DFT results

Co4Ni intermetallic (Immm), -1.2% biaxial strain in the (100) plane; MEAM (force field); elastic strain energy: 3.481 meV/atom; avg. in-plane stress (+ = tension): -4.252 GPa
yttrium lutetium nickel antimonide Y3LuNi4Sb4 (P-43m); GGA-PBEsol; average volume per atom: 20 Å³/atom
GaBNSb (P3m1); GGA-PBEsol; E_f: 0.1 eV/atom
InGa5NPSb4 (Pmm2); r²SCAN; average volume per atom: 25 Å³/atom
tantalum zirconium tungsten carbide Ta2ZrWC2 (P3m1); HISS; density of states within about 0.2 eV of the Fermi energy: 0.136 states/eV per atom
copper yttrium gallium selenide Cu2YGaSe4 (I-42m); GGA-PBEsol; c44: 4.78 GPa
Cu2In2Sn intermetallic (P-3m1); r²SCAN; ρ0λ along c: 9.201 10⁻¹⁶ Ω m²
HfCuSn intermetallic (F-43m); PET-OMat-S (machine-learned potential); compression modulus: 103 GPa
BaAgZn2Ga intermetallic (Imm2), at 4 GPa; PET-OMAD-S (machine-learned potential); average volume per atom: 21 Å³/atom
Al2BiPTe4 (P2/m); GGA-PBEsol; average volume per atom: 26 Å³/atom
calcium palladium rhodium germanide CaPdRhGe2 (I-4m2); LAK; E_f: -0.7 eV/atom
lithium silver gold sulfide Li4AgAu3S4 (C2/m); r²SCAN (remark: doubtful); electron effective mass: 0.51 m₀
Fr2K6Te3Se (Fmm2); DD-RSH-CAM; theoretical band gap Eg: 3.4 eV
K3LuBrCl5 (P1); PET-MAD-S 1.6 (machine-learned potential); average volume per atom: 33 Å³/atom
TlHF2 (R-3m); r²SCAN; one-third of the trace of the high-frequency dielectric tensor: 2.375; isotropically averaged refractive index n(λ → ∞): 1.541; birefringence Δn (ne − no): -0.021
TiSiO4 (Cmmm), on the lattice of SnSiO4; GW (G₀W₀@HSE06); theoretical band gap Eg: 3.1 eV
CdZnSSe (P-4m2); GW (G₀W₀@r2SCAN); theoretical Eg (direct): 2.188 eV [observed: Cd0.5Zn0.5S0.5Se0.5 (wurtzite, P63mc): band gap = 2.43 eV (film, 300 K, optical transmission)]
cubic spinel CdIn2O4, -1% biaxial strain in the (110) plane; r²SCAN; average volume per atom: 14 Å³/atom [observed: unstrained CdIn2O4 (Fd-3m): volume = 13.75 Å³/atom (diffraction)]
Mg2Zn2S3Te (Amm2); GGA-PBEsol; average volume per atom: 23 Å³/atom
gallium telluride GaTe (R3m), on the lattice of GaSe; r2SCAN+D3(BJ); average nearest-neighbor distance: 2.452 Å; average nearest-neighbor distance at the 3-coordinate Te site: 2.558 Å
MgGeSe2 (P-3m1); N12-SX; electron effective mass: 0.17 m₀
cesium lithium fluoride CsLi2F3 (Immm), on the lattice of RbLi2F3; r²SCAN; lowest Γ-point phonon frequency excluding acoustic modes (imaginary reported as negative): 129.9 cm⁻¹; one-third of the trace of the high-frequency dielectric tensor: 2.394; isotropically averaged refractive index n(λ → ∞): 1.547
HfIrAgSn intermetallic (I-4m2); GGA-PBEsol (remark: doubtful: the cell is unstable against strain in DFT); c11: 237.1 GPa; c12: 118.1 GPa; c13: 161.9 GPa; c33: 199.1 GPa; c44: 70.76 GPa
Ni3Co intermetallic (Pm-3m), on the lattice of Ni3Sn; WC; net magnetic moment μ: 1.0 μB/atom [observed: unstrained Co0.25Ni0.75 (alloy, Fm-3m): saturation moment per atom = 0.89 μB]
TiNbMoAl5 intermetallic (P4/mmm); PET-OMat-S (machine-learned potential); compression modulus: 122 GPa
ordered ZnSe0.25Te0.75 (R-3m), on the lattice of Sn4SeTe3; r²SCAN (remark: without LO-TO splitting); highest phonon wavenumber at q = 0 (without LO–TO splitting): 106 cm⁻¹
rutile RuO2, +3.38% shear strain between [100] and [001]; HSE06; density of states within about 0.2 eV of the Fermi energy: 0.193 states/eV per atom
Si2STeSe2 (Cm); vdW-DF2; E_f: -0.3 eV/atom
zirconium ruthenium iodide ZrRuI6 (P31m); rVV10; compression modulus: 17 GPa
ZnGa2STe2Se (P1); r²SCAN; crystal density: 5.061 g/cm³; average nearest-neighbor distance: 2.426 Å; a-axis length: 5.763 Å; b: 5.832 Å; c-axis lattice parameter: 6.863 Å; average distance from Se to its 3 nearest neighbors: 2.468 Å
RbSrMg4 intermetallic (F-43m), on the lattice of BaSrMg4; r2SCAN+D3(BJ) (remark: doubtful); density of states within about 0.2 eV of the Fermi energy: 0.766 states/eV per atom
Bi4O7 (P-1), +2% biaxial strain in the (001) plane; GGA-PBEsol (remark: without LO-TO splitting); highest phonon wavenumber at q = 0 (without LO–TO splitting): 620 cm⁻¹